DFT results

With optB88-vdW, we obtain for ordered LiIn0.75Ga0.25Se2 (space group R3m, rhombohedral) (remark: doubtful: it includes the strain energy of another functional's geometry) a mixing energy relative to LiInSe2 and LiGaSe2 in the R3m structure of 0.881 meV atom⁻¹.
With PBE, we obtain for a (10-10) slab of Hf3As2S3 (space group P-62m, hexagonal) (slab thickness = 18.5 Å) (remark: doubtful: it includes the strain energy of another functional's geometry) a surface formation energy of 1.38 J/m^2.
With PBE+D3, we obtain for a sheet of Sb2Se3 (space group Pnma, orthorhombic) (2 layers thick) a theoretical energy gap of 0.74 eV. In the lab, bulk Sb2Se3 (Pnma) shows a band gap of 1.15 eV.
With PBE, we obtain for the (100) surface of TiPtSi2 (space group Pmn21) (8.0 Å film) a N(E) within ~0.2 eV of EF of 0.471 states/eV per atom.
With PBE0@PBE, we obtain for the (010) surface of SnGeO4 (space group Cmmm) (6.6 Å film) a theoretical energy gap of 3.60 eV.
Calculations on a sheet of InTe (space group P-6m2) (3 layers) with PBEsol yield an ionization potential (IP) of 4.86 eV.
Calculations on a neutral C interstitial in MnB2 (space group P6/mmm) (24-atom cell, B-rich) with PET-OMat-S (machine-learned potential) (remark: not the ground state) yield a formation enthalpy of 4.62 eV.
Calculations on a sheet of Hf2TiSe6 (space group C2/m, monoclinic) (2 layers thick) with r²SCAN yield an electron affinity (EA) of 5.39 eV.
Calculations on a neutral native Sn interstitial (Sn_i) in HfSnS3Se (space group P3m1, trigonal) (24-atom supercell, elemental reference states) with LDA (remark: doubtful: it includes the strain energy of another functional's geometry) yield a formation enthalpy of 0.79 eV.
Calculations on ZrCoH3 (space group Cmcm, orthorhombic) with PBE yield a cell volume per atom of 7.9 Å³ per atom.
With HSE06@PBE, we obtain for the (11-20) surface of Mg3ZnO4 (space group P3m1) (6.6 Å film) a theoretical energy gap of 4.04 eV.
Calculations on ordered ZnS0.5Se0.5 (space group Cm, monoclinic) with PBEsol0 yield a theoretical energy gap of 3.41 eV.
Calculations on the (001) surface of FeB-type HfSi (space group Pnma) (15.6 Å film) with WC yield a vacuum work function of 4.21 eV.
With PBE+D3, we obtain for a (100) slab of beta-GaAlO3 (slab thickness = 5.8 Å) a theoretical smallest direct gap of 3.122 eV. In the lab, GaAlO3 (alloy, R-3c) shows a band gap of 6.45 eV (film, XPS energy-loss onset).
With mBJ, we obtain for ordered In0.6Al0.2Ga0.2P0.6As0.4 (space group Cm, monoclinic) a theoretical energy gap of 1.39 eV.
With MACE-MPA-0 (machine-learned potential), we obtain for a (100) slab of DyMn2Si2 (space group I4/mmm, tetragonal) (slab thickness = 3.9 Å) a surface formation energy of 1.87 J/m^2.